BiSi$_{2}$NbO$_{8}$ (space group I$\bar{4}$m2, no. 119), +2.25% uniaxial strain along [001] by PET-OMat-S (machine-learned potential) => volume 12.0 Å³ per atom
CsCl-type MnHg, +3% biaxial strain in the (111) plane by MACE-MPA-0 (machine-learned potential) => volume 19.1 Å³ per atom [lab value: unstrained MnHg (Pm-3m): volume 18.38 Å³/atom (diffraction)]